Computed values

We ran hybrid DFT (HSE06) on Li3AcSb2 [P-3m1] and found that its electron effective mass is 0.26 m_e.
We ran r2SCAN+rVV10 on monoclinic BiSnSbTe4 [P21/m, monoclinic] (in the GeBiSbTe4 lattice) and found that its mean distance to the nearest neighbour is 3.022 Å and its mean distance from the Sn site to its 6 nearest neighbours is 3.109 Å.
We ran GW (G₀W₀@HSE06) on triclinic AuCdF5 [P-1, triclinic] (biaxially strained by -0.75% in the (001) plane) and found that its calculated band gap is 6.68 eV.
We ran MACE-MPA-0 (machine-learned potential) on hexagonal CoLa [P63/mmc, hexagonal] (+1% biaxial (0001) strain at constant perpendicular cell length) and found that its energy relative to the unstrained cell is 2.163 meV/atom and its mean in-plane stress, positive in tension is 1.527 GPa.
We ran HSE06@PBE on orthorhombic Pt3Rb2S4 [Fmmm, orthorhombic] (biaxially strained by -2% in the (001) plane) and found that its calculated smallest direct gap is 2.493 eV.
When MgGeS2 [P4/mmm] is calculated with DFT (r2SCAN), the shear modulus (Hill average) is 52.25 GPa, the Young's modulus (Hill average) is 126.8 GPa, the elastic constant C11 is 144.8 GPa, the elastic constant C12 is 52.67 GPa, the elastic constant C13 is 24.92 GPa and the elastic constant C33 is 169.1 GPa.
When orthorhombic MoTi2Ge6 [C222, orthorhombic] is calculated with hybrid DFT (HSE06), the density of states within about 0.2 eV of the Fermi level is 0.242 states/eV per atom.
When orthorhombic Li2Ba2AsBi [Amm2, orthorhombic] is calculated with BEEF-vdW, the hole mass (harmonic mean over directions) is 0.239 m_e.
When Sr2FeTaO6 [P4/mmm] is calculated with PET-OMat-S (machine-learned potential) (remark: without LO-TO splitting), the highest zone-center phonon is 749 cm-1.
When monoclinic C10H10Fe [P21/c, monoclinic] (pressurized to 2 GPa) is calculated with HSE06+D3, the calculated band gap is 4.88 eV.
We ran MS-PBEl on tetragonal U3Si [I4/mmm, tetragonal] (Fmmm symmetry prior to relaxation) and found that its formation energy is -0.16 eV/atom. When U3Si (I4/mcm) is measured, the formation enthalpy is -100 kJ/mol (fluorine bomb calorimetry).
We ran PET-OMat-S (machine-learned potential) on rhombohedral Ir2Sc4Li [R-3m, rhombohedral] and found that its shear modulus (Hill average) is 23.47 GPa, its Young's modulus (Hill average) is 65.04 GPa, its elastic constant C11 is 123.5 GPa, its elastic constant C12 is 75.85 GPa, its elastic constant C13 is 84.12 GPa and its elastic constant C33 is 118.4 GPa.
We ran DFT (PBEsol) on monoclinic Sn3Ni4Sb [C2/c, monoclinic] and found that its formation energy is -0.33 eV/atom.
When cubic SnInAg [F-43m, cubic] is calculated with hybrid DFT (HSE06), the volume is 24.9 Å³/atom.
We ran DFT (r2SCAN) on triclinic PbSnCs2Se6 [P1, triclinic] and found that its volume is 36.8 Å³/atom.
When C7Br5N [Pc] is calculated with HSE06+D3, the density is 2.809 g/cm³, the mean distance to the nearest neighbour is 1.523 Å, the lattice constant a is 4.185 Å, the lattice constant b is 8.312 Å, the lattice constant c is 17.37 Å and the β of the conventional cell is 103.2 °.